According to PET-OMat-S+D3(BJ) (machine-learned potential), MnBi₂Te₄ (R3̄m, rhombohedral) has a volume of 31 Å³/atom. Experimentally, it has a volume of 31.69 Å³/atom (diffraction). At the PBEsol level, CrB₄ (Immm, orthorhombic) shows a volume of 7 Å³/atom. Experimentally, CrB4 (Immm) has a volume of 7.48 Å³/atom (293 K, diffraction). According to r2SCAN, GeSiO₄ (Cmmm, orthorhombic) has a volume of 9 Å³/atom. According to LDA, luzonite-type InGa₃As₄ has a volume of 23 Å³/atom. At the PBEsol level, Cd₂Hg₈S₈TeSe (Pm, monoclinic) shows a volume of 27 Å³/atom. At the GFN1-xTB (tight binding) level, Al₄GaAs₅ (Cm, monoclinic) shows a volume of 22 Å³/atom. At the PBEsol+D3 level, 1T-SnSe₂ shows a volume of 25 Å³/atom. Experimentally, it has a volume of 25.64 Å³/atom (diffraction). At the PBE+D3(BJ) level, In₃GaP₄ (Amm2, orthorhombic) shows a volume of 24 Å³/atom. At the PET-OMAD-S (machine-learned potential) level, WO3 (P4/nmm) shows a volume of 14 Å³/atom. Measurements on it find a volume of 13.83 Å³/atom (diffraction). According to MACE-MPA-0 (machine-learned potential), SrTiO₃ (R3m, rhombohedral) has a volume of 12 Å³/atom. In the lab, SrTiO3 (Pm-3m) shows a volume of 11.91 Å³/atom (diffraction). According to AM05, shandite Ni₃Pb₂S₂ has a volume of 17 Å³/atom. When it is measured, the volume is 17.51 Å³/atom (diffraction). At the PBE+D3(BJ) level, YBiSSe₂ (R3m, rhombohedral) shows a volume of 27 Å³/atom. At the PBE+D3(BJ) level, In₂Te₃ (R3̄m, rhombohedral) shows a volume of 30 Å³/atom. When In2Te3 (F-43m) is measured, the volume is 35.18 Å³/atom (diffraction). According to PET-MAD-S 1.6 (machine-learned potential), Sc₂PBrCl₂ (P4/mmm, tetragonal) has a volume of 24 Å³/atom. According to PBEsol, Ti₂CO₆ (C222, orthorhombic) has a volume of 15 Å³/atom. According to MACE-MPA-0 (machine-learned potential), V₂NbTe₆ (C2/m, monoclinic) has a volume of 27 Å³/atom. According to PET-OMat-S (machine-learned potential), K₂AgBi (Cmcm, orthorhombic) has a volume of 37 Å³/atom. Experimentally, K2AgBi (C2221) has a volume of 35.01 Å³/atom (diffraction). At the rigid-ion Morse (force field) level, GeSnSi2O8 (Immm) shows a volume of 9 Å³/atom. According to PBEsol, 2H-SiC has a volume of 10 Å³/atom. Experimentally, it has a volume of 10.34 Å³/atom (diffraction). At the PBE level, BaPd₂SbBi (Pmm2, orthorhombic) shows a volume of 26 Å³/atom. At the PBE+D3(BJ) level, α-SnO (P4/nmm, tetragonal) shows a volume of 17 Å³/atom. As measured, it has a volume of 17.46 Å³/atom (diffraction). According to PBE+D3(BJ), SnPtSe₄ (P2/m, monoclinic) has a volume of 22 Å³/atom. At the PBE level, PbCd₅S₅Te (Cm, monoclinic) shows a volume of 29 Å³/atom. According to PET-OMAD-S (machine-learned potential), Cd3S2Se (P-3m1) has a volume of 21 Å³/atom. According to MACE-MPA-0 (machine-learned potential), YMn₆Sn₂Si₂Ge₂ (P6/mmm, hexagonal) has a volume of 15 Å³/atom. According to r2SCAN, Pt has a volume of 15 Å³/atom. Experiment gives it a volume of 15.09 Å³/atom (diffraction). At the PET-OMAD-S (machine-learned potential) level, rock-salt NaH shows a volume of 14 Å³/atom. As measured, it has a volume of 14.53 Å³/atom (diffraction). According to MACE-MPA-0 (machine-learned potential), SnO₂ (P3₂21, trigonal) has a volume of 19 Å³/atom. In experiments on SnO2 (P42/mnm), the volume is 11.91 Å³/atom (diffraction). At the SevenNet-l3i5 (machine-learned potential) level, NaLiBaSrH6 (I-4m2) shows a volume of 13 Å³/atom. According to PBEsol, HfTi₃O₈ (C222, orthorhombic) has a volume of 12 Å³/atom. According to LDA, Hf₄CN₃ (Pm3̄m, cubic) has a volume of 11 Å³/atom. According to PBE, HfMoP2 (Imm2) has a volume of 16 Å³/atom.